Calculated properties

We ran r²SCAN+rVV10 on KCuHfTeSe2 (space group Cmcm) and found that its density is 6.05 g/cm³, its energy above competing phases is 19 meV/atom and its cohesive energy is 4.42 eV/atom. We ran r²SCAN+rVV10 on trigonal calcium thallium indium nitride Ca2Tl3InN (space group P3m1) (remark: with spin-orbit coupling) and found that its energy above competing phases is 71 meV/atom. We ran HSE06 hybrid DFT on cubic barium gallium oxide Ba4Ga6O13 (space group I-43m) and found that its calculated band gap is 3.99 eV. We ran r²SCAN+rVV10 on orthorhombic cesium thallium bromide Cs2TlBr5 (space group Pnma) and found that its density is 4.83 g/cm³, its energy above competing phases is 5 meV/atom and its cohesive energy is 2.80 eV/atom. When W3S11 (space group P21/m) is calculated with r²SCAN+rVV10, the density is 4.40 g/cm³, the energy above competing phases is 278 meV/atom and the cohesive energy is 4.53 eV/atom. When orthorhombic intermetallic Sr5CuIn2 (space group Ima2) is calculated with r2SCAN meta-GGA, the formation energy is -0.31 eV per atom. We ran r2SCAN meta-GGA on interstitial He in GaAsO4 (space group C2221) and found that its binding energy of one added He atom is -0.30 eV and its volume that one added He atom takes up is 14.3 Å³. We ran r2SCAN meta-GGA on the (111) surface of CuBe11Se12 (space group Fdd2) and found that its surface energy is 0.11 J/m². When orthorhombic Sn3Cu3Co4Hf4Sc3Sb4 (space group Imm2) is calculated with r2SCAN meta-GGA, the bulk modulus is 123 GPa. We ran r2SCAN meta-GGA on the (0 0 1) surface plane of orthorhombic Zn2Ge3O8 (space group Pmn2_1) (remark: may be polar) and found that its surface energy is 1.09 J/m². When the (11-20) surface plane of rhombohedral ordered OsGe0.25Si0.75 (space group R3) is calculated with r2SCAN meta-GGA (remark: may be polar), the surface energy is 2.26 J/m². We ran a Pourbaix diagram (r²SCAN, with tabulated energies of ions and oxides) on rhombohedral magnesium tungsten oxide Mg3WO6 (space group R3) (pH: 7) and found that its driving force to decompose in water at pH 7 and 1.23 V is 0.21 eV per atom, its share of its atoms other than O and H that dissolve or leave as gas at pH 7 and 1.23 V is 100 % and its volume of the solids with oxygen that it turns into at pH 7 and 1.23 V, over its own is 0.0. When hexagonal intermetallic BaPd3Al2 (space group P6/mmm) is calculated with r2SCAN meta-GGA, the density is 7.32 g/cm³, the energy above competing phases is 19 meV/atom, the cohesive energy is 4.39 eV/atom and the states at Fermi level is 0.26 per eV per atom. When the (331) surface of Co2ZrAl (space group Fm-3m) is calculated with r2SCAN meta-GGA, the work function is 3.72 eV. When YBCO (Ba2YCu3O7) is calculated with r2SCAN meta-GGA, the largest atomic moment is 0.40 μB, the magnetisation is 0.00 T, the size of the spin polarisation at Fermi level is 0.00 % and the lead of parallel spins over the best other order is -26 meV per magnetic atom. We ran r²SCAN+U+rVV10 on LiCuO2 (space group P21/m) and found that its volume is 9.4 Å³ per atom. We ran the study of doping limits (r²SCAN, against HSE06's band edges) on orthorhombic titanium tin oxide TiSnO4 (space group Pbcn) and found that its p-type doping limit above the valence-band top is 1.50 eV and its n-type doping limit below the conduction-band bottom is -0.06 eV. When rhombohedral cesium platinum selenide CsPt2Se3 (space group R-3m) is calculated with r2SCAN meta-GGA, the volume is 28.9 Å³ per atom. We ran r2SCAN meta-GGA on tetragonal intermetallic V13In2 (space group P4/mmm) and found that its formation energy is -0.01 eV per atom. We ran r2SCAN meta-GGA on the (0 1 -2) surface plane of triclinic Al2GeO5 (space group P-1) and found that its ionization potential is 7.42 eV. We ran r²SCAN+rVV10 on monoclinic copper indium selenide CuIn3Se5 (space group Pm) and found that its bulk modulus is 41 GPa. When tetragonal potassium gallium selenide KGaSe2 (space group I-4m2) is calculated with r²SCAN+rVV10, the calculated band gap is 1.43 eV. When the (11-21) surface plane of hexagonal zirconium platinum germanide ZrPtGe (space group P-62m) is calculated with r2SCAN meta-GGA, the surface energy is 1.49 J/m². We ran HSE06 hybrid DFT on orthorhombic MgLi5SbSe2 (space group Imm2) and found that its calculated band gap is 2.12 eV. We ran r2SCAN meta-GGA on orthorhombic La3CSb (space group Cmmm) (remark: the magnetic order is undecided) and found that its net magnetic moment is 0.09 μB per atom. When tetragonal beryllium zirconium nitride Be4ZrN4 (space group P4/nbm) is calculated with HSE06 hybrid DFT, the complexity factor of the holes in HSE06 is 7.8, the hole mass in HSE06, in the lightest direction is 0.17 mₑ, the hole mass in HSE06, in the heaviest direction is 5.72 mₑ, the least vertical distance from the holes' band to the next, near its edge, in HSE06 is 0.48 eV, the assured complexity factor of the holes in HSE06 is 7.1 and the assured density-of-states mass of the holes in HSE06 is 1.73 mₑ. We ran r²SCAN+rVV10 on hexagonal cesium bismuth telluride CsBiTe2 (space group P6_3/mmc) and found that its volume is 40.3 Å³ per atom. We ran r2SCAN meta-GGA on TaWCN (space group Pmm2) and found that its bulk modulus is 379 GPa. When the (1 1 3) surface plane of orthorhombic intermetallic CoGa2Al (space group Cmcm) is calculated with r2SCAN meta-GGA, the work function is 4.39 eV. We ran r²SCAN+rVV10 on orthorhombic intermetallic Sr3RhZn2 (space group Pnma) and found that its density is 4.65 g/cm³, its energy above competing phases is -1 meV/atom, its cohesive energy is 2.79 eV/atom and its states at Fermi level is 0.56 per eV per atom. We ran r²SCAN+rVV10 on tetragonal Ga2SiTe (space group I-42d) and found that its formation energy is -0.18 eV per atom. We ran r2SCAN meta-GGA on hexagonal Cu3Sb (tricopper antimonide) (space group P6_3/mmc) and found that its net magnetic moment is 0.00 μB per atom.